DFT results

* rhombohedral InGaAl3As5 (indium gallium aluminum arsenide) [R3m, no. 160], +0.75% biaxial strain parallel to (0001): PBE a 4.147 Å, c 50.30 Å, density ρ 4.256 g/cm3, avg. NN distance r_NN 2.498 Å, shortest bond length from Al to its first coordination sphere 2.482 Å, maximum distance from Al to its first-shell neighbors 2.520 Å
* tetragonal Pb2BiNbO6 (lead bismuth niobium oxide) [P4/mmm, no. 123]: PBEsol formation enthalpy -1.48 eV per atom
* rhombohedral GaIn4As2Sb3 [R3m, no. 160], +2% biaxial strain parallel to (001): PBE a 4.604 Å, c 54.72 Å, density ρ 5.176 g/cm3, avg. NN distance r_NN 2.744 Å, shortest bond length from Sb to its first coordination sphere 2.707 Å, maximum distance from Sb to its first-shell neighbors 2.871 Å
* fcc Pt: CHGNet 0.3.0 (machine-learned potential) Hill-averaged shear modulus G_H 27.43 GPa, isotropic Young's modulus in the Voigt–Reuss–Hill (VRH) scheme 79.23 GPa, stiffness matrix element C11 256.4 GPa, stiffness matrix element C12 226.6 GPa, stiffness matrix element C44 41.26 GPa, Poisson's ratio (Hill) 0.444 [experiment: shear modulus 63.12 GPa (298 K, quasi-isotropic), Young's modulus 170 GPa (polycrystal, wire), C11 346.7 GPa (single crystal, 300 K), C12 251 GPa (fcc), C44 76 GPa (fcc), Poisson's ratio 0.39 (298 K)]
* trigonal Mg5ZnO6 (magnesium zinc oxide) [P31m, no. 157], pressure: 10 GPa: PBEsol (remark: without LO-TO splitting) top zone-centre optical mode 602 cm⁻¹
* Ruddlesden-Popper ZrSr2O4: LDA calculated bandgap 3.14 eV
* hexagonal intermetallic NbWCo6 [P-6m2, no. 187], collinear AFM, moments changing sign from one (0001) plane to the next: PBE maximum local spin moment 0.001 μ_B, total energy with respect to the ferromagnetically initialised solution 1.03 meV per Co atom
* WMoO6 [P4/mmm], at 3 GPa: HSE06@PBE calculated min. direct gap 1.810 eV
* W2Mo5 [C2/m], -1.5% uniaxial strain along [001], other dimensions held: PBEsol average DOS within approximately ±0.2 eV of the Fermi level 0.562 states/eV per atom, strain energy E_s 5.550 meV/atom, stress along the uniaxial loading direction (positive for tension) -7.514 GPa
* cubic SiGa [Fm-3m, no. 225]: r2SCAN density ρ 4.636 g/cm3, avg. NN distance r_NN 2.597 Å, a 5.194 Å, minimum distance from Ga to any other atom 2.597 Å
* marcasite-type OsP2 [Pnnm, no. 58], +1% axial strain in the [100] direction: HSE06 calculated min. direct gap 1.853 eV
* hexagonal ReAsF [P-6m2, no. 187], pressure: 1 GPa: optB86b-vdW average DOS within approximately ±0.2 eV of the Fermi level 0.705 states/eV per atom
* monoclinic Sn2Sr2As3Cl3 [Cm, no. 8]: rev-vdW-DF2 formation enthalpy -1.12 eV per atom
* rhombohedral MgPbZn4S6 (magnesium lead zinc sulfide) [R3m, no. 160]: LDA density ρ 4.513 g/cm3, avg. NN distance r_NN 2.351 Å, a 3.820 Å, c 59.87 Å, ⟨d⟩ from the Pb site to its 4 NNs 2.775 Å
* orthorhombic In3P2As [Imm2, no. 44]: r2SCAN+D3(BJ)-ATM average volume per atom 26.3 Å³/atom
* Cs2Li2SiO4 [P-1], -3.6% biaxial strain in the (100) plane: PBE maximum distance from O to its first-shell neighbors 1.688 Å, perpendicular strain ε_⊥ along the (100) normal 2.467 %
* orthorhombic NbWO4 (niobium tungsten oxide) [Cmmm, no. 65], -1.5% axial strain in the [100] direction: PBEsol a 6.878 Å, lattice parameter b 7.035 Å, c 2.786 Å, density ρ 8.397 g/cm3, avg. NN distance r_NN 1.983 Å, shortest bond length from W to its first coordination sphere 1.938 Å
* BAl2PAs2 [Imm2]: PET-OMAD-S (machine-learned potential) θ_D from elastic constants 464.2 K
* orthorhombic Al3AsSb2 [Imm2, no. 44]: revPBE+D3(BJ) K_0 62 GPa
* monoclinic ScTaO4 (scandium tantalum oxide) [Pc, no. 7], +1% biaxial strain parallel to (010): r2SCAN strain energy E_s 1.011 meV/atom, average in-plane stress (tensile positive) 1.956 GPa
* SnSSe [P-3m1]: HSEsol calculated bandgap 1.13 eV [experiment: SnSSe (alloy, P-3m1): band gap 1.59 eV (nanostructure, diffuse reflectance)]
* orthorhombic GaCuAsCl [I212121, no. 24]: HSE06 (remark: doubtful: the step to a band edge, which was taken from another method's bands, may not hold here) calculated bandgap 1.22 eV
* cubic Fe2NiSi (iron nickel silicide) [F-43m, no. 216], pressure: 5 GPa: PBEsol average DOS within approximately ±0.2 eV of the Fermi level 1.009 states/eV per atom, ⟨v_F⟩ 2.735 10⁵ m/s, spin polarisation of the electronic states near the Fermi level -50.29 %, maximum local spin moment 2.425 μ_B
* Nb4AlN5 [C2/m], -3% biaxial strain in the (100) plane: optB88-vdW calculated bandgap 0.00 eV
* orthorhombic PbNi2O3 (lead nickel oxide) [Cmmm, no. 65]: WC net spin moment 0.11 Bohr magnetons per atom
* ordered MoTe1.5S0.5, two-dimensional structure: rSCAN (remark: doubtful) conduction band minimum below the vacuum level 4.20 eV
* orthorhombic Al3PAs2 [Imm2, no. 44], pressure: 6 GPa: CHGNet 0.3.0 (machine-learned potential) (remark: without LO-TO splitting) top zone-centre optical mode 344 cm⁻¹
* half-Heusler SnPtZr: PBE Hill-averaged shear modulus G_H 63.61 GPa, isotropic Young's modulus in the Voigt–Reuss–Hill (VRH) scheme 164.8 GPa, stiffness matrix element C11 207.0 GPa, stiffness matrix element C12 98.24 GPa, stiffness matrix element C44 70.66 GPa
* trigonal NbSnC2 (niobium tin carbide) [P-3m1, no. 164]: PET-OMAD-S (machine-learned potential) stiffness matrix element C44 69.53 GPa, Poisson's ratio (Hill) 0.304, aggregate compressional wave velocity V_P 5.657 km s⁻¹, shear sound speed (polycrystalline) 3.001 km s⁻¹, θ_D from elastic constants 410.5 K
* CuAu-type BiLi, pressure: 1 GPa: CHGNet 0.3.0 (machine-learned potential) average volume per atom 23.6 Å³/atom
* HfPt3Si4 [Pm]: r2SCAN shortest bond length from Si to its first coordination sphere 2.416 Å, maximum distance from Si to its first-shell neighbors 2.853 Å
* CdH2O2, two-dimensional structure: LDA valence band maximum below the vacuum level 4.42 eV